First-principles data

Within r2SCAN, Au3Ca2In2Pd [P3m1, no. 156] is found to have a mean atomic volume of 21.8 Å³/atom. Au3In2Ni4 [C2/m, no. 12] was studied in PBEsol, where its mean atomic volume equals 14.6 Å³/atom. NiAs-type AlAs [P63/mmc, no. 194] (ε_[0001] = +1%, uniaxial) was studied in GFN1-xTB (tight binding) (remark: doubtful: it relaxed to a cell whose proportions differ from the given one's by over 8%), where its mean atomic volume equals 16.8 Å³/atom. When unstrained AlAs (F-43m) is measured, the volume is 22.67 Å³/atom (diffraction). Within PBEsol, B2Ba2CaSe6 [C2/m, no. 12] is found to have a mean atomic volume of 26.6 Å³/atom. ZrAgZn2 [Fm-3m] was studied in PBEsol, where its mean atomic volume equals 16.2 Å³/atom. ClFeO4W [Pmmn, no. 59] (spin-parallel state) was studied in r²SCAN+rVV10, where its mean atomic volume equals 16.7 Å³/atom. Within r2SCAN, ordered Ge0.875Si0.125 [Cm, no. 8] (ε_[100] = +1.5%, uniaxial) is found to have a mean atomic volume of 22.6 Å³/atom. Within r2SCAN, Mn8Ge [I4/mmm] (-0.8% biaxial strain in the (001) plane) is found to have a mean atomic volume of 10.8 Å³/atom.